Computed values

Formula	Symmetry	System	Functional	Remark	Result	lab value
Ca2 Ge2 Sn1	P4/mbm	neutral Ca vacancy defect (VCa), 30-atom cell	r2SCAN	-	DOS within ~0.4 eV of EF 0.429 states/eV per atom	-
Ca1 Li1 P1	P31m	neutral P vacancy defect (VP) (next to 3 Ca and 6 Li), 27-atom cell	WC	-	net μ_spin per cell 1 Bohr magnetons; largest on-site spin moment 0.045 Bohr magnetons	-
CdZnS2	P-4m2	Au substituting for Cd, 1 in 8	PW91	doubtful: it includes the strain energy of another functional's geometry	ΔE_sub 2.29 eV	-
Ga1 In2 S3	-	two-dimensional crystal	PW91	-	E_vac − E_VBM 6.40 eV	-
InGaSSe	R3m	-	r2SCAN+D4	-	harmonic mean of the directional hole effective masses 0.308 mₑ	-
C2 Pb1 Si1	P3m1	-	PBE	-	unit cell dimension a 3.416 Å; unit-cell edge length c 11.38 Å; mass density 7.486 g/cm3; average nearest-neighbor distance ⟨dNN⟩ 2.016 Å; separation of the closest pair of atoms 1.860 Å	-
Hg3 Mg1 O2 S2	P3m1	-	LDA	-	volume 19.4 Å³/atom	-
alpha-Y(10-10)	-	18.7 Å film	LDA	-	DOS within ~0.2 eV of EF 1.992 states/eV per atom	-
Pb1 Se5 Sn4(100)	I4/mmm	4.2 Å film	LDA	-	electron affinity 3.90 eV	-
MnCu	R-3m	(10-10) surface, 3.5 Å film	rev-vdW-DF2	doubtful	calculated Eg 0.00 eV	-
Hf3 S5 Se1	P3m1	substitutional Ta on the Hf site (TaHf) (site 3 of 3), 1 in 12	PBEsol	doubtful	calculated widest band gap in the vicinity of the Fermi level 0.316 eV	undoped Hf3 S5 Se1 (alloy, P-3m1): band gap 1.73 eV (300 K, optical absorption edge)
Janus SnSSe	-	two-dimensional crystal, 1 layer	HSE06@PBE	doubtful	electron affinity 4.85 eV	-
CuPt-ordered InAlP2	R3m	(11-20) surface, 8.1 Å film	PBE	-	electron affinity 4.02 eV	-
TiAs	P63/mmc	-	PBEsol	-	DOS within ~0.4 eV of EF 0.496 states/eV per atom	-
β-Pt2Si(10-10)	-	22.5 Å film	PBEsol	-	surface energy σ 1.74 J/m2	-
Ir2 Si2 Y1(100)	I4/mmm	10.0 Å film	LDA	-	DOS within ~0.2 eV of EF 0.541 states/eV per atom	-
Br4 Co1 Zn1	-	two-dimensional crystal	PBEsol	-	WF 5.83 eV	-
wurtzite AlN	P63mc	(10-10) surface, 16.2 Å film	PBE	-	calculated Eg 2.77 eV	bulk AlN (wurtzite, P63mc): band gap 6.0 eV (300 K)
Ni1 Si2 Ti1	Pmn21	-	PET-OMat-S (machine-learned potential)	-	volume 13.1 Å³/atom	-
Bi2 In2 Ni3(010)	C2/m	10.4 Å film	r2SCAN	-	DOS within ~0.2 eV of EF 0.510 states/eV per atom	-
C40 TaSi2(0001)	-	4.4 Å film	PET-MAD-S 1.6 (machine-learned potential)	-	surface energy σ 2.29 J/m2	-
Si	Ia-3	(001) surface, 13.3 Å film, hydrogen-capped	LDA	-	E_vac − E_VBM 4.17 eV	-
Ni1 Pt1 Si2(110)	Pmc21	8.8 Å film	LDA	-	surface energy σ 1.67 J/m2	-
Ge1 S1 Se1 Sn1(11-20)	R3m	8.0 Å film	PBEsol	-	surface energy σ 0.27 J/m2	-